Simulation summary

delafossite AgInO2 (space group R-3m) | vdW-DF3-opt2 | volume per atom: 14.9 Å³/atom; vs experimental value: volume = 14.63 Å³/atom (diffraction)
iseite (Mo3Mn2O8) | DFT-HSE06 | magnetic moment: 0.00 μ_B/atom
LaSbS2Br2 (space group P21/c), after r2SCAN+rVV10 structural relaxation | HSE06 with spin-orbit coupling | calculated band gap: 2.92 eV
L12 YPd3 (space group Pm-3m) | HSEsol | heat of formation: -1.04 eV/atom; vs experimental value: formation enthalpy = -316 kJ/mol, or -0.8188 eV/atom (direct synthesis calorimetry)
MnPS3 (space group C2/m) | RPBE (remark: it relaxed far from the starting structure) | volume per atom: 27.1 Å³/atom
Ruddlesden-Popper Sr2TiO4 (space group I4/mmm) | optB86b-vdW (remark: without LO-TO splitting) | maximum zone-center phonon frequency (no LO-TO splitting): 551 cm-1; vs experimental value: highest zone-centre phonon = 578 cm⁻¹ (powder, Raman)
CdCl2-type CoCl2 (space group R-3m) | B3LYP (remark: it relaxed far from the starting structure) | calculated direct band gap: 4.18 eV; vs experimental value: optical gap = 3.35 eV (single crystal, charge-transfer absorption edge)
geikielite (TiMgO3) (space group R-3) | optB88-vdW | heat of formation: -3.27 eV/atom; vs experimental value: formation enthalpy = -1570 kJ/mol (298 K, Kubaschewski's thermochemical tables)